{"formula": "LiAg3H4F8", "sg": "R-3m", "case": "at 6 GPa", "xc": "PBEsol", "effective mass of electrons [m_0]": 0.58}
{"formula": "AlB5As6", "sg": "Amm2", "xc": "GFN1-xTB (tight binding)", "lowest zone-center optical phonon frequency (negative if imaginary) [cm⁻¹]": -270.5}
{"formula": "GeTa2C2Sn", "sg": "P3m1", "xc": "PBE", "DOS near EF (about ±0.2 eV) [states/eV per atom]": 0.542}
{"formula": "ReAu2Cl6", "sg": "R-3", "xc": "HSE06@PBE", "remark": "not the ground state", "maximum site-projected spin moment [μ_B]": 2.097}
{"formula": "HfC", "sg": "Fm-3m", "case": "on the lattice of NbC", "xc": "PBE", "incompressibility [GPa]": 342, "expt.": "unstrained HfC (Fm-3m): bulk modulus 241 GPa (298 K)"}
{"formula": "HfTi3Si4", "sg": "Pm", "case": "+2.25% shear strain between [100] and [010]", "xc": "PBE", "calculated bandgap energy [eV]": 0.00}
{"formula": "BaSrTi2O6", "sg": "Pmm2", "xc": "PBE", "a-axis lattice constant [Å]": 3.955, "lattice parameter b [Å]": 7.909, "c-axis length [Å]": 4.095, "D_calc [g/cm³]": 5.401, "nearest-neighbor distance averaged over all atoms [Å]": 2.072}
{"formula": "Pb2ZrTiO6", "sg": "P4mm", "case": "-0.5% uniaxial strain along [110]", "xc": "PBE", "calculated lowest direct band-gap energy E_dir [eV]": 2.881}
{"formula": "InBN2", "sg": "R3m", "case": "at 4 GPa", "xc": "PBE", "remark": "without LO-TO splitting", "highest Γ-point phonon frequency [cm⁻¹]": 1154}
{"formula": "TiNbO4", "sg": "R-3m", "case": "on the lattice of HfNbO4", "xc": "SCAN", "DOS near EF (about ±0.2 eV) [states/eV per atom]": 0.736, "spin polarization around the Fermi energy [%]": 99.99, "maximum site-projected spin moment [μ_B]": 0.554}
{"formula": "InTe", "sg": "F-43m", "xc": "LDA", "DOS near EF (about ±0.2 eV) [states/eV per atom]": 0.803, "mean carrier speed at the Fermi energy [10⁵ m/s]": 4.187, "E − E(I4/mcm) [meV atom⁻¹]": 263.5}
{"formula": "LiNbO2 (lithium niobite)", "sg": "P3m1", "xc": "PBEsol", "formation energy from the elements [eV/atom]": -2.26}
{"formula": "zinc-blende cadmium telluride", "sg": "F-43m", "xc": "PBE+D3(BJ)", "E − EWZ [meV atom⁻¹]": -3.98}
{"formula": "ScInSi2O7", "sg": "C2", "case": "+2% biaxial strain in the (001) plane", "xc": "SevenNet-l3i5 (machine-learned potential)", "V/N [Å^3/atom]": 12.4}
{"formula": "PtAgAu2", "sg": "P2/m", "xc": "PBEsol", "V/N [Å^3/atom]": 16.3}
{"formula": "K2SiO3 (potassium metasilicate)", "sg": "Cmc2_1", "xc": "MACE-MPA-0 (machine-learned potential)", "formation energy from the elements [eV/atom]": -2.45, "expt.": "K2SiO3 (phase not stated): formation enthalpy -372.5 kcal/mol (298 K)"}
{"formula": "BaCuGaH6", "sg": "F-43m", "xc": "PBEsol", "D_calc [g/cm³]": 4.500, "nearest-neighbor distance averaged over all atoms [Å]": 1.911, "a-axis lattice constant [Å]": 7.419}
{"formula": "InGa2N2As", "sg": "P3m1", "xc": "PET-OMat-S (machine-learned potential)", "incompressibility [GPa]": 94}
{"formula": "Pt2GeSi", "sg": "Pmc2_1", "xc": "PBEsol", "a-axis lattice constant [Å]": 3.653, "lattice parameter b [Å]": 6.023, "c-axis length [Å]": 5.666, "D_calc [g/cm³]": 13.08, "nearest-neighbor distance averaged over all atoms [Å]": 2.442, "d_min(Ge–first shell) [Å]": 2.495}
{"formula": "CdZn3S2Te2", "sg": "Cmm2", "xc": "PBEsol", "formation energy from the elements [eV/atom]": -0.51}
{"formula": "SnSiO4", "sg": "P2", "case": "+1.6% biaxial strain in the (100) plane", "xc": "MACE-MPA-0 (machine-learned potential)", "strain energy [meV atom⁻¹]": 1.458, "average in-plane stress (tensile positive) [GPa]": 0.994}
{"formula": "CsCl-type nickel monoaluminide", "case": "at 1.5 GPa", "xc": "r2SCAN+rVV10", "DOS near EF (about ±0.2 eV) [states/eV per atom]": 0.398, "mean carrier speed at the Fermi energy [10⁵ m/s]": 7.209}
{"formula": "Ga2SeTe2", "sg": "R-3m", "xc": "WC", "calculated bandgap energy [eV]": 0.00, "expt.": "Ga2SeTe2 (defect zincblende, vacancies without long-range order, F-43m): band gap 1.27 eV (optical transmission and reflectance)"}
{"formula": "rock-salt silver(I) chloride", "sg": "Fm-3m", "xc": "PBE", "V/N [Å^3/atom]": 22.3, "expt.": "volume 21.33 Å³/atom (diffraction)"}
{"formula": "Ta6Ni6C", "sg": "Fd-3m", "xc": "PBE", "formation energy from the elements [eV/atom]": -0.36}
{"formula": "OsNi2Si", "sg": "Fm-3m", "case": "on the lattice of MnNi2Si", "xc": "SevenNet-l3i5 (machine-learned potential)", "second-order elastic constant C11 [GPa]": 185.8, "second-order elastic constant C12 [GPa]": 290.6, "second-order elastic constant C44 [GPa]": -169.9}
{"formula": "CoNi3Ge2Si2", "sg": "Pm", "case": "+3% uniaxial strain along [010], other dimensions held", "xc": "PBE", "DOS near EF (about ±0.2 eV) [states/eV per atom]": 0.320}
{"formula": "TlSe-type InGaSe2", "case": "-0.75% biaxial strain in the (110) plane", "xc": "PET-OMat-S (machine-learned potential)", "strain energy [meV atom⁻¹]": 0.505, "average in-plane stress (tensile positive) [GPa]": -0.427}
{"formula": "AlB5P6", "sg": "Amm2", "case": "at 3 GPa", "xc": "GFN1-xTB (tight binding)", "V/N [Å^3/atom]": 15.7}
{"formula": "HfMo2ReS8", "sg": "P3m1", "case": "-1.5% uniaxial strain along [0001]", "xc": "PBE+D3(BJ)", "mean transverse normal strain [%]": 0.074}
{"formula": "W2V2S7Te", "sg": "P3m1", "xc": "PBE+D3(BJ)", "DOS near EF (about ±0.4 eV) [states/eV per atom]": 0.375, "spin polarization around the Fermi energy [%]": -25.85, "maximum site-projected spin moment [μ_B]": 0.752}
{"formula": "SnSSe", "case": "sheet, -1.5% uniaxial strain in its plane, at right angles to a shortest lattice vector", "xc": "r2SCAN", "calculated lowest direct band-gap energy E_dir [eV]": 1.671}